Calculated properties

With PBEsol, we obtain for IrCuAl2 [P3m1] (remark: without LO-TO splitting) a highest Γ-point phonon frequency of 381 cm-1.
With LDA, we obtain for PbSn2O3 [P4/nmm] a calculated Eg of 0.41 eV.
Calculations on Li2NbAsO6 [R3] with LDA yield a calculated Eg of 2.71 eV.
Calculations on Sr2AlNbO6 [P4/mmm] with PBE yield a V/N of 12.3 Å^3/atom.
With SevenNet-0 (machine-learned potential), we obtain for HfMo3N4 [P-3m1] a formation energy of -0.70 eV per atom.
Calculations on NbCl2Br2 [Cm] with PBE (remark: doubtful: it includes the strain energy of another functional's geometry) yield a formation energy of -1.19 eV per atom.
With PBE, we obtain for Zr2Si4CGe5 [P3m1] a density of 4.930 g cm⁻³, a nearest-neighbor distance averaged over all atoms of 2.347 angstrom, a lattice parameter a of 3.296 angstrom, a lattice parameter c of 23.99 angstrom and an average Zr-site bond length (4 nearest neighbors) of 2.831 angstrom.
With PBE, we obtain for Al3PAs2 [I-4m2] (remark: without LO-TO splitting) a highest Γ-point phonon frequency of 416 cm-1.
Calculations on FeCoNi [I4mm] with PBE yield a net spin moment of 1.64 Bohr magnetons per atom. When Fe0.3333Co0.3333Ni0.3333 (alloy, Fm-3m) is measured, the saturation moment per atom is 1.7 μB (5 K, SQUID magnetometry).
Calculations on rutile GeO2 [P42/mnm] with r²SCAN+D3(BJ)-ATM yield a V/N of 9.3 Å^3/atom. In experiments on GeO2 (P42/mnm), the volume is 9.22 Å³/atom (diffraction).
With PBEsol, we obtain for WTa3O8 [Cmmm] a near-Fermi-level density of states (DOS, window half-width ≈ 0.4 eV) of 0.445 states/eV per atom.
Calculations on In3GaN3As [P3m1] (ε_biax = -1% in the (11-20) plane) with PBEsol yield a lowest Γ-point phonon frequency excluding acoustic modes (imaginary reported as negative) of 25.33 cm-1.
With LDA, we obtain for YScAl4N6 [Cm] (remark: doubtful: it includes the strain energy of another functional's geometry) a formation energy of -1.73 eV per atom.
With PET-OMat-S (machine-learned potential), we obtain for TaW5N6 [P-6m2] a formation energy of -0.36 eV per atom.
With PBE+U, we obtain for Mn3CoAg3O8 [P-1] a lattice parameter a of 5.946 angstrom, a unit cell dimension b of 6.098 angstrom and a lattice parameter c of 6.999 angstrom.
With revPBE, we obtain for Sr2MgWO6 [P4/mcc] (remark: doubtful) an electron effective mass of 1.41 m_e.
Calculations on TiBiFe2O6 [R3] with PBE (remark: not the ground state) yield a net spin moment of 0.90 Bohr magnetons per atom.
Calculations on Al6P5As [Pmm2] with HSE06@PBE yield a calculated Eg of 2.07 eV.
With r2SCAN, we obtain for PbGeSi2O8 [P3m1] a calculated min. direct gap of 1.385 eV.
With PET-OMat-S (machine-learned potential), we obtain for Na2CoSnO4 [C2/m] a V/N of 11.8 Å^3/atom.
Calculations on GeSiO4 [Cmmm] (-0.75% uniaxial strain along [100]) with PET-MAD-S 1.6+D3(BJ) (machine-learned potential) yield a strain-induced change in total energy of 0.758 meV atom⁻¹ and a uniaxial stress (tension positive) of -3.895 GPa.
Calculations on VOTe [Cmmm] with PBEsol yield a near-Fermi-level density of states (DOS, window half-width ≈ 0.2 eV) of 0.763 states/eV per atom, a spin polarisation in the vicinity of the Fermi level of 75.38 % and a max. atomic spin moment ms of 1.801 μ_B.
With PBEsol, we obtain for LiMgGa2Ge2 [P3m1] a V/N of 18.2 Å^3/atom.
Calculations on MgHfO3 [Cmce] with PBE yield a V/N of 12.4 Å^3/atom.